DFT results

Ru2VGe (Fm-3m) | HSEsol (remark: in its own antiferromagnetic order) | net magnetization 0.00 μB per atom
orthorhombic lanthanum gallate (No. 62) | DFT (PBE) (remark: of the electrons alone, at long wavelengths) | refractive index n 2.25 | optical anisotropy Δn 0.0296
niobium triselenide (No. 11) | DFT (r2SCAN) | C33 73.0 GPa | C44 30.7 GPa | C66 11.5 GPa
C14 ScFe2 (No. 194) | DFT (LDA) | unit-cell edge length a 4.745 Å | lattice parameter c 7.792 Å [expt.: a = 4.974, c = 8.135 Å (300 K, powder XRD)]
CdI2-type iron(II) iodide | RPBE | spin moment of iron 3.45 μ_B [expt.: ordered moment 3.7 μB (for Fe)]
cesium metavanadate (No. 57) | rev-vdW-DF2 | calculated energy gap 3.04 eV [expt.: optical gap 3.4 eV (approximate absorption edge)]
YbAgGe (No. 189) | vdW-DF-cx | V/N 20.0 Å^3/atom [expt.: volume 19.81 Å³/atom (diffraction)]
K2ReH9 (P-62m) | rev-vdW-DF2 | formation energy from the elements -0.27 eV/atom
Th3N4 (R-3m) | r²SCAN0 | unit-cell edge length a 3.858 Å | lattice parameter c 27.456 Å [expt.: a = 3.87, c = 27.39 Å (hexagonal)]
vacancy-ordered double perovskite Rb2TeBr6 (Fm-3m) | hybrid DFT (HSE06) | formation energy from the elements -1.11 eV/atom
vacancy-ordered double perovskite Cs2SnBr6 (Fm-3m), on the r2SCAN+rVV10 structure | LC-ωPBE | calculated energy gap 7.32 eV
silver iodate (No. 29), at the r2SCAN+rVV10 geometry | LC-ωPBE | calculated energy gap 9.22 eV [expt.: band gap 3.4 eV (approximate value)]